DFT results

formula; space group; case; theory; volume per atom [Å3/atom]; experimental value
rubidium tantalum oxide Rb3TaO8; I-42m; -; MACE-MPA-0 (machine-learned potential); 17.8; volume 16.76 Å³/atom (diffraction)
Sn5Ge3; Cm; Cm order with 38% unlike pairs; GGA-PBEsol; 30.0; -
SnPO3; P21/c; -; GGA-PBE; 21.2; -
lead selenide PbSe; P63/mmc; -; GGA-PBE; 36.8; PbSe (Fm-3m): volume 28.67 Å³/atom (298 K, diffraction)
zinc tin oxide ZnSnO3; C2/m; -; MACE-MPA-0 (machine-learned potential); 13.2; -
1T-HfSe2; P-3m1; -; CHGNet 0.3.0+D3(BJ) (machine-learned potential); 23.9; -
scandium aluminum nitride Sc2AlN3; C2/c; ε_biax = +1% in the (100) plane; GGA-PBEsol; 10.5; -
ordered Ga0.75Al0.25As; R3m; -; PET-OMat-S (machine-learned potential); 23.7; -
fluorite MgF2; Fm-3m; -; PET-OMAD-S (machine-learned potential); 10.0; MgF2 (P42/mnm): volume 10.88 Å³/atom (diffraction)
double perovskite Ba2MgWO6; Fm-3m; -4.5% uniaxial strain along [001]; SCAN; 13.1; unstrained Ba2MgWO6 (Fm-3m): volume 13.35 Å³/atom (diffraction)
CdZnSSe; P3m1; -; Stillinger-Weber (force field); 23.6; -
AlB2-type NbB2; -; uniaxial strain ε = +1.5% along [1-100]; GGA-PBE; 9.3; -
vanadium tin sulfide VSnS4; P-3m1; -; PBE+D3(BJ); 19.6; -
calcium magnesium oxide CaMg3O8; R-3; -; GGA-PBE; 10.8; -
WMoN2; Pmm2; +1.5% uniaxial strain along [010]; r²SCAN; 10.3; -
lonsdaleite Ge; -; -; rSCAN; 22.8; Ge (Fd-3m): volume 22.63 Å³/atom (298 K, diffraction)
NaCl-type YSb; -; at p = 6 GPa; LAK; 28.5; YSb (Fm-3m) at ambient pressure: volume 29.28 Å³/atom (diffraction)
ordered AlP0.5As0.5; R3m; ε_biax = -0.75% in the (0001) plane; GGA-PBE; 21.9; -
ordered InP0.5As0.5; I-42d; uniaxial strain ε = +1.5% along [001]; GFN1-xTB (tight binding); 27.3; -
wurtzite ZnSe; P63mc; -0.75% biaxial strain in the (0001) plane; PBE+D3(BJ); 22.4; unstrained ZnSe (P63mc): volume 22.39 Å³/atom (diffraction)
thorium selenide ThSe2; Pnma; -; r²SCAN; 25.8; volume 25.41 Å³/atom (diffraction)
Ga3AsSb2; Cm; ordered Cm structure; PET-MAD-S 1.6 (machine-learned potential); 26.7; -
ordered SnS1.5Se0.5; Cm; ε_biax = -1.5% in the (100) plane; r2SCAN+D3(BJ); 23.4; -
gallium aluminum nitride Ga5AlN6; R3; uniaxial strain ε = +0.8% along [0001]; MACE-MPA-0 (machine-learned potential); 11.6; -